Simulation summary

PBE+U run on Ba3RuMnO7 in I4mm finished: max. atomic spin moment ms = 3.730 μB
MS2 run on cubic MnZrF₆ in Fm3̄m finished: max. atomic spin moment ms = 4.506 μB
DFT (r2SCAN) run on Na₂MnF₆ in Fm3̄m finished: max. atomic spin moment ms = 2.506 μB
DFT-PBE run on LaCo5Ga in P63/mmc finished: max. atomic spin moment ms = 1.520 μB
PBE+U run on MgNiCr3O8 in P21 finished: max. atomic spin moment ms = 2.230 μB
hybrid DFT (HSE06) run on Y₂VAs₂O₂ in P6̄m2, under an applied pressure of 2.5 GPa finished: max. atomic spin moment ms = 1.902 μB
PBE+U run on Li₂CoCrF₇ in C2/m finished: max. atomic spin moment ms = 2.940 μB
LDA+U run on cubic LaCoO3 in Pm-3m (remark: doubtful) finished: max. atomic spin moment ms = 0.000 μB
DFT-PBE run on Ca₂Cr₁₅Ga₂ in R3̄m finished: max. atomic spin moment ms = 0.000 μB
DFT-PBE run on NaMnAs in P4/nmm finished: max. atomic spin moment ms = 3.282 μB [expt.: ordered moment = 4 μB (tetragonal Cu2Sb-type, powder, for Mn, neutron diffraction)]
hybrid DFT (HSE06) run on TiNbCrN₃ in P3m1 finished: max. atomic spin moment ms = 2.696 μB
vdW-DF-cx run on MnS in Cmc2₁, -0.5% [001] uniaxial strain finished: max. atomic spin moment ms = 4.077 μB [expt.: unstrained MnS (α, Fm-3m): ordered moment = 5 μB (for Mn, low temperature, neutron diffraction)]
PBE+U run on NaMnNbO₄ in P4₃22 finished: max. atomic spin moment ms = 4.590 μB
DFT (r2SCAN) run on Ca₂FeVO₆ in C2/m finished: max. atomic spin moment ms = 4.040 μB
DFT-PBE run on Ca7Ni4Ge13 in P4/m finished: max. atomic spin moment ms = 0.000 μB
MS2 run on Hf₃VS₈ in P3̄m1 (remark: doubtful: the run may have ended in a false, metastable or unconverged electronic or spin state) finished: max. atomic spin moment ms = 1.326 μB
DFT-PBE run on CuAlCr₄S₈ in F4̄3m finished: max. atomic spin moment ms = 2.953 μB [expt.: ordered moment = 2.2 μB (for Cr, 2 K, powder neutron diffraction)]
DFT-PBE run on LaBiFe₂O₆ in R3, biaxially strained by -3% in the (112̄0) plane finished: max. atomic spin moment ms = 3.643 μB, average in-plane stress (tensile positive) = -6.032 GPa
DFT-PBE run on MnCoC₂O₆ in R3̄, biaxially strained by -0.75% in the (0001) plane finished: max. atomic spin moment ms = 4.467 μB, total energy per atom referenced to zero strain = 1.144 meV atom⁻¹, average in-plane stress (tensile positive) = -1.781 GPa
PBE+U run on Ba₄Ni₆SO₁₆ in Fmm2 finished: max. atomic spin moment ms = 2.040 μB
DFT (r2SCAN) run on cubic perovskite CaMnO₃, under an applied pressure of 5 GPa finished: max. atomic spin moment ms = 2.629 μB [expt.: CaMnO3 (perovskite, Pnma) at ambient pressure: ordered moment = 2.7 μB (for Mn, 97% of Mn as Mn4+)]
DFT (r2SCAN) run on CsMnVF₆ in Imma finished: max. atomic spin moment ms = 4.600 μB
rev-vdW-DF2 run on MnI2 in P-3m1 (remark: not the ground state) finished: max. atomic spin moment ms = 4.338 μB [expt.: ordered moment = 4.6 μB (CdI2 type, for Mn, helimagnetic phase)]
DFT-PBEsol run on La₂FeCoO₆ in P1̄ finished: max. atomic spin moment ms = 3.542 μB